First-principles data

crystal; space group; system; experiment; theory; result
Ni2 O4 Sn1; #227; lattice fixed to that of Ni2GeO4; -; r²SCAN+rVV10; maximum site-projected spin moment 1.641 μB
Ta3Si; I4/mmm; on the lattice of Zr3Si; -; DFT-r2SCAN; "density of states N(E) averaged over approximately E_F ± 0.2 eV 1.168 states/eV per atom; Fermi velocity averaged over the Fermi surface 2.568 10⁵ m/s; isotropically averaged Drude plasma energy 3.809 eV; basal-plane Drude plasma energy ħω_p 4.082 eV; ħω_p,c 3.193 eV; ⟨ρλ⟩ (orientational average) 10.81 10⁻¹⁶ Ω m²"
ordered Na0.5Li0.5BeSb; #164; uniaxial [11-20] strain of +3.6%, laterally clamped; -; PET-OMAD-S (machine-learned potential); "energy difference ΔE with respect to the unstrained lattice 7.475 meV/atom; uniaxial stress (+ tensile, − compressive) 3.183 GPa"
ordered Cd0.2Zn0.8O; #160; biaxially strained by +3% in the (0001) plane; -; PBEsol+D3(BJ); calculated E_g 0.15 eV
Ag1 Sn1; #38; -; -; DFT-PBEsol; average volume per atom 22.4 Å³ per atom
orthorhombic OsB2; #59; biaxially strained by +1% in the (001) plane; unstrained OsB2 (Pmmn): volume = 9.14 Å³/atom (diffraction); TPSS; average volume per atom 9.3 Å³ per atom
CuAsTe; P-3m1; -; -; DFT (LDA); density of states N(E) averaged over approximately E_F ± 0.2 eV 0.337 states/eV per atom
ordered Ga0.25Al0.75As0.25Sb0.75; #38; pressure: 4 GPa; -; DFT-r2SCAN; softest optical mode frequency at q = 0 (negative if unstable) 45.03 cm⁻¹
WZ AlAs; -; pressure: 4 GPa; AlAs (F-43m) at ambient pressure: volume = 22.67 Å³/atom (diffraction); DFT-HSE06; average volume per atom 21.8 Å³ per atom
Ag2 La1 Te4 Y1; #4; -; -; HISS; "orientationally averaged effective hole mass (harmonic average) 0.437 m₀; excess enthalpy over a mechanical mixture of P212121 YAgTe2 and P212121 LaAgTe2 4.113 meV/atom"
ordered MgS0.2Se0.8; #71; -; -; DFT-r2SCAN; "a 3.824 Å; length of lattice vector b 5.413 Å; c-axis length 19.14 Å; calculated density 3.936 g/cm³; average nearest-neighbor distance ⟨d_NN⟩ 2.680 Å; smallest first-neighbour distance of sulfur 2.631 Å"
SrRhZn; P4/nmm; -; -; rMS-RPBEl; calculated E_g 0.00 eV
F3 Li3 Mo1 O3; #146; pressure: 4.5 GPa; -; DFT-HSE06; calculated E_g 5.68 eV
CsSnF2Br; Cm; -; -; DFT-PBEsol; bulk modulus 10 GPa
IrAu3; Pm-3m; on the lattice of IrPd3; -; DFT-HSE06; Fermi velocity averaged over the Fermi surface 6.220 10⁵ m/s
chalcopyrite AgInS2; #122; uniaxial [100] strain of +2%, laterally clamped; -; DFT-r2SCAN; "energy difference ΔE with respect to the unstrained lattice 2.137 meV/atom; uniaxial stress (+ tensile, − compressive) 1.378 GPa"